First-principles data

At the HSE06@PBE level, Sn$_{3}$PO$_{4}$F$_{3}$ in R3, No. 146 shows a theoretical smallest valence-to-conduction band gap at the same k-point of 4.989 eV. In the lab, it shows a band gap of 4.31 eV (powder, 295 K, diffuse reflectance).
At the WC level, Hf$_{2}$TaNbN$_{4}$ in P$\bar{6}$m2, No. 187 shows a density of states within about 0.2 eV of the Fermi energy of 0.345 states/eV per atom.
At the PBEsol level, InAlAsSb in Pmm2, No. 25 (uniaxial ε_[001] = +3.6%, ε$_{⊥}$ = 0) shows a mean nearest-neighbour (NN) spacing of 2.615 angstrom, a shortest In–neighbor distance in the first coordination shell of 2.684 angstrom and a distance from indium to the furthest atom in its first coordination sphere of 2.809 angstrom.
At the PET-MAD-S 1.6 (machine-learned potential) level, In2Ga3AlSb6 in P3m1 shows an arithmetic mean of the Voigt and Reuss shear moduli of 24.56 GPa, a Hill-averaged Young's modulus of 62.50 GPa, a C$_{11}$ of 81.83 GPa, a C$_{12}$ of 28.51 GPa, a C$_{13}$ of 24.84 GPa and a C$_{33}$ of 92.06 GPa.